Simulation summary

MgHf4TiNi6 (Imm2), -1% biaxial strain in the (001) plane by DFT (r2SCAN) → volume 15.0 Å³/atom
GeC (P3m1) by HSE06@PBE → computed smallest direct gap 4.167 eV
Sn3Cd3Se5Te (P4mm) by hybrid DFT (HSE06) → computed band gap 0.00 eV
Na3Li5MnO6 (Cmc21) by DFT (r2SCAN) → net moment 0.20 μB/atom
HgZn4SSe4 (R3m) by hybrid DFT (HSE06) → energy of formation -0.74 eV/atom
Ni3As2O8 (P-1) by PBEsol+DMFT → largest lasting moment of a d shell in the paramagnet 1.902 μB, largest instantaneous moment of a d shell 1.930 μB
Zr2PdSi2 (C2/m) by SevenNet-0 (machine-learned potential) (remark: without LO-TO splitting) → top optical phonon 418 cm-1
Nb5Ir (C2/m) by HISS → density of states within about 0.2 eV of the Fermi level 0.427 states/eV per atom
RbMgAuTe2 (Cmme) by DD-r2SCANH → computed smallest direct gap 3.549 eV
ThSi2-type YSi2 (I41/amd) by DFT (LDA) → volume 18.2 Å³/atom; vs lab value: YSi2 (P6/mmm): volume = 17.71 Å³/atom (diffraction)
Co2Pt (Cmcm), spins up-down-up-down by WC → largest spin moment on one atom 1.248 μB, energy relative to the parallel start 292.4 meV per Co atom
Ti2SiGeO8 (Pmma) by DD-r2SCANH → computed band gap 3.21 eV